Calculated properties

formula, symmetry, system, method, remark, result, measured
ordered As2S0.5Se2.5, -, 2D sheet, PET-OMat-S (machine-learned potential), -, E_f -0.10 eV atom⁻¹, -
Pb2SiSe4, "P21/c, monoclinic", -0.75% biaxial strain in the (001) plane, GFN1-xTB (tight binding), -, ΔE vs. the undeformed cell 0.344 meV per atom; half-trace of the in-plane stress tensor (compression negative) -0.283 GPa, -
Fe2PtPd, "Pmmm, orthorhombic", -, BLYP, -, magnetization M 1.62 Bohr magnetons per atom, -
Ba2MnMoSe6, I4/m, -, DFT-PBEsol, not the ground state; doubtful, E_f -0.97 eV atom⁻¹, -
Mo3VS8, P-6m2, -3% biaxial strain in the (0001) plane, PBE+D3(BJ), -, magnetization M 0.05 Bohr magnetons per atom, -
BiSbSe3, "R3m, rhombohedral", +0.5% biaxial strain in the (0001) plane, rVV10, -, ΔE vs. the undeformed cell 0.345 meV per atom; half-trace of the in-plane stress tensor (compression negative) 0.390 GPa, -
PbSnS2, "R-3m, rhombohedral", -, rev-vdW-DF2, -, calculated density 6.346 g/cc; average nearest-neighbor distance 2.929 Å; a 4.163 Å; c-axis length 20.40 Å; shortest Pb nearest-neighbor distance 2.975 Å, "PbSnS2 (teallite, Pnma): density 6.36 g/cm³ (measured specific gravity)"
spinel CdAl2O4, -, -, DFT-PBEsol, -, conduction-band effective mass 0.30 m_e, -
NaBH8O7, P-1, +2% biaxial strain in the (001) plane, PBE+D3(BJ), -, a 6.747 Å; cell parameter along the b axis 7.121 Å; c-axis length 7.161 Å; calculated density 1.760 g/cc; average nearest-neighbor distance 1.153 Å; shortest H nearest-neighbour distance 0.978 Å, "NaBH8O7 (P-1): a = 6.837 Å (single crystal, single-crystal X-ray diffraction, on the paper's own axes); unstrained NaBH8O7 (P-1): density 1.7 g/cm³"
SrCu2O2, "I41/amd, tetragonal", -2% biaxial strain in the (110) plane, DFT-PBE, -, atomic volume 15.0 Å³ per atom, -
Cd2ZnS2Se, "Imm2, orthorhombic", -, HSE06@PBE, -, calculated min. direct gap 2.081 eV, -
ordered InAs0.5Sb0.5, "R3m, rhombohedral", -, DFT-PBEsol, -, calculated density 5.636 g/cc; average nearest-neighbor distance 2.699 Å; a 4.461 Å; c-axis length 43.74 Å; In-site bond length averaged over the 4 nearest neighbours 2.734 Å, -
K3NaCr2O8, P-3m1, +1% biaxial strain in the (10-10) plane, DFT-PBEsol, -, calculated Eg 2.93 eV, -
TiSiC2, "R3m, rhombohedral", +0.8% uniaxial strain along [0001], DFT-PBEsol, without LO-TO splitting, highest optical phonon frequency at Γ 744 1/cm, -
Ca2CrO4, I4/mmm, -1.5% biaxial strain in the (001) plane, DFT-PBEsol, -, average DOS within approximately ±0.2 eV of the Fermi level 0.300 states/eV per atom; spin polarisation of the electronic states near the Fermi level 86.94 %; largest atomic spin magnetic moment 1.617 Bohr magnetons, -
rhombohedral BaTiO3, "R3m, rhombohedral", -, GW (G0W0 from PBE), -, calculated min. direct gap 4.638 eV, "BaTiO3 (P4mm): smallest direct gap 3.05 eV (298 K, optical absorption)"
WMoPt3Al7, "P312, trigonal", "-4.5% biaxial strain in the (11-20) plane, other dimensions held", DFT-r2SCAN, -, calculated Eg 0.00 eV, -
PtNi3Si4, Pm, -, SCAN, -, calculated Eg 0.00 eV, -
Mg2BiSb3O12, Cmm2, -, HSE06@PBE, -, calculated Eg 2.27 eV, -
Ca4CSeI2, "C2/m, monoclinic", on the lattice of Ca4CTeI2, HSE06@PBE, -, calculated Eg 1.86 eV, -
ScGa2AlO6, "R-3, rhombohedral", R-3 order with 100% unlike pairs, DFT (LDA), -, conduction-band effective mass 0.35 m_e, -
Tl3I2Br, "P-6m2, hexagonal", -, GLLB-SC, -, calculated min. direct gap 3.568 eV, -
Sn2RuTaO6, Fm-3m, -, DFT-PBE, -, average DOS within approximately ±0.2 eV of the Fermi level 0.372 states/eV per atom; spin polarisation of the electronic states near the Fermi level -43.55 %; largest atomic spin magnetic moment 0.554 Bohr magnetons, -
α-Ga2O3, R-3c, -1.2% uniaxial strain along [11-20], GFN1-xTB (tight binding), -, ΔE vs. the undeformed cell 0.526 meV per atom; uniaxial stress σ (positive in tension) -1.249 GPa, -
Ru2CoPdSi8, "P4mm, tetragonal", -, DFT-PBE, -, average DOS within approximately ±0.4 eV of the Fermi level 0.433 states/eV per atom, -
GdCo2, "F-43m, cubic", -, DFT (LDA), -, magnetization M 0.00 Bohr magnetons per atom, "GdCo2 (C15, Fd-3m): saturation moment per atom 1.65 μB"
monoclinic Gd2O3, C2/m, -, DFT-PBEsol, -, shortest Gd nearest-neighbour distance 2.215 Å; distance from gadolinium to the furthest atom in its first coordination sphere 2.723 Å, -
Mg2ZnO3, "P-3m1, trigonal", -1.5% uniaxial strain along [0001], PBEsol+D3(BJ), -, total (electronic + ionic) dielectric constant 12.8, -
ordered Si0.5Ge0.5, "Cc, monoclinic", -, DFT-HSE06, "doubtful: the step to a band edge, which was taken from another method's bands, may not hold here", calculated Eg 0.85 eV, "Si0.5Ge0.5 (alloy, amorphous): optical gap 1.45 eV (film, hydrogenated a-Si,Ge:H, about 50 at.% Ge, glow discharge, Tauc plot)"
Ge5HfN8, "Pm, monoclinic", -, HSEsol, -, calculated Eg 2.73 eV, -
BaSnO2, Cmc21, -, rVV10, -, conduction-band effective mass 0.51 m_e, -
TiNbGe2, Cmmm, -, DFT-PBE, -, average DOS within approximately ±0.2 eV of the Fermi level 0.564 states/eV per atom; mean Fermi speed 4.040 10⁵ m/s, -